When N at the O position (N_{O}) (5-fold site) in barium strontium titanium oxide BaSrTi2O6 (R3m, No. 160) (with 16.7% nitrogen) is calculated with PW91, the net spin moment of the cell is 1 μB and the largest spin moment on one atom is 0.560 μB. When neutral antisite P on the Al sublattice (P_{Al}) (next to 4 As) in Al4PAs3 (Pmm2, No. 25) (vs. pure elements, 32 atoms/cell) is calculated with PET-OMat-S (machine-learned potential), the defect formation energy is 2.57 eV. When the (010) surface of Ge3SSeTe (Cm) (7.9 Å film) is calculated with SCAN, the ionization energy is 4.99 eV. When the (100) surface of zirconium titanium silicide ZrTiSi2 (Pmn21, No. 31) (5.6 Å thick film) is calculated with DFT (LDA) (remark: doubtful: it includes the strain energy of another functional's geometry), the surface energy is 2.16 J/m2. When the scandium aluminum nitride ScAlN2 (P3m1, No. 156) is calculated with DFT-PBEsol, the lattice constant a is 3.328 Å, the lattice constant c is 5.102 Å, the density is 3.392 g/cm³, the mean distance to the nearest neighbour is 1.940 Å and the shortest distance between two atoms is 1.884 Å. When Nb substituting for Zr (site 1 of 2) in Mg3Zr3Tl2 (Amm2) (8.33% Nb) is calculated with DFT (LDA), the lattice constant a is 4.841 Å, the lattice constant b is 6.575 Å, the lattice constant c is 10.48 Å, the mean distance from the doped site to its 12 nearest neighbours is 3.084 Å and the change in volume per atom is -0.829 %. When TaNbV2Se10 (Cm) is calculated with DFT-PBE (remark: doubtful: the gap is so narrow that the bands may be inverted), the hole mass (harmonic mean over directions) is 1.557 m_e. When the Nb-Cr-Ga compound Nb3Cr3Ga2 (R32, No. 155) is calculated with DFT-PBE (remark: doubtful), the density of states within about 0.4 eV of the Fermi level is 1.043 states/eV per atom. When a neutral C vacancy (site 1 of 3) in Si3C2Ge (Pmm2) (24-atom cell, from the pure elements) is calculated with DFT-PBE (remark: doubtful: it includes the strain energy of another functional's geometry), the defect formation energy is 2.00 eV. We ran DFT-PBEsol on a neutral Li interstitial in Li2ClBr (P3m1) (36-atom cell) and found that its largest shift of a host atom is 0.295 Å. We ran DFT (LDA) on the (010) surface of orthorhombic NiGe (Pnma) (3.5 Å film) and found that its density of states within about 0.4 eV of the Fermi level is 0.636 states/eV per atom. We ran PBE+D3(BJ) on the hafnium tin sulfide HfSnS4 (C2/m, No. 12) and found that its mean spacing of the layers is 5.793 Å. When the tantalum chromium niobium carbide Ta3Cr2NbC6 (Pmm2, No. 25) is calculated with DFT (LDA), the density of states within about 0.4 eV of the Fermi level is 0.460 states/eV per atom, the spin polarisation near the Fermi level is 25.23 % and the largest spin moment on one atom is 1.749 μB. When a neutral Se-site vacancy (V_{Se}) in W3MoS7Se (P3m1, No. 156) (48-atom supercell) is calculated with PBE+D3(BJ), the mean outward shift of the defect site's first shell of neighbours is -0.066 Å and the largest shift of a host atom is 0.082 Å. We ran DFT-PBE on the (110) surface of orthorhombic tridymite (SiO2) (C2221, No. 20) (13.2 Å thick film) and found that its electron affinity is 4.94 eV. In the lab, SiO2 (amorphous) shows an electron affinity of 0.9 eV (300 K, approximate). When neutral antisite Al on the Ga sublattice (Al_{Ga}) in gallium aluminum oxide GaAl3O6 (R3, No. 146) (40-atom supercell) is calculated with PBE0@PBE, the calculated widest gap near the Fermi level is 7.898 eV and the calculated gap between filled and empty levels is 7.898 eV. As measured, GaAl3O6 (alloy, R-3c) has a band gap of 7.88 eV (film, XPS energy-loss onset).